Computed values

La1 O3 Y1 [R-3c] by DFT-PBEsol -> mean atomic volume 15 A^3/atom
ordered In0.5Ga0.5N [P3m1], biaxially strained by -3% in the (0001) plane by GFN1-xTB (tight binding) -> mean atomic volume 14 A^3/atom
Cl1 K1 by GW (G0W0 from PBEsol) -> calculated smallest valence-to-conduction band gap at the same k-point 8.043 eV; vs experiment: band gap = 8.4 eV (rocksalt)
hcp Zn by DFT-PBEsol -> mean atomic volume 14 A^3/atom; vs experiment: volume = 15.21 Å³/atom (diffraction)
LiN3 [R-3m] by DFT-PBEsol -> ε_s 9
As1 Ga1 by PET-MAD-S 1.6+D3(BJ) (machine-learned potential) -> mean atomic volume 22 A^3/atom; vs experiment: volume = 22.59 Å³/atom (diffraction)
C54 TiSi2, biaxially strained by -2% in the (001) plane by MACE-MPA-0 (machine-learned potential) -> energy relative to the unstrained structure 9.935 meV per atom, mean in-plane stress σ_∥ (positive = tensile) -6.029 GPa
3C-SiC [F-43m], +4.5% biaxial strain in the (110) plane, other dimensions held by DFT (LDA) -> average electron effective mass 0.29 m₀; vs experiment: unstrained SiC (3C, F-43m): electron mass = 0.32 m_e (conductivity)
F2 H1 Na1 [R-3m] by DFT-PBEsol -> bulk elastic modulus 35 GPa
Cd2 Hg1 S3 [P3m1] by DFT-PBEsol (remark: without LO-TO splitting) -> highest phonon wavenumber at q = 0 (without LO–TO splitting) 291 cm-1
α-MoB2 [P6/mmm] by DFT-PBE -> lowest optical phonon frequency at Γ (imaginary shown as negative) 285.8 cm-1
Cd2 Hg1 Se1 Te2 [I-4m2] by PET-OMat-S (machine-learned potential) -> mean atomic volume 34 A^3/atom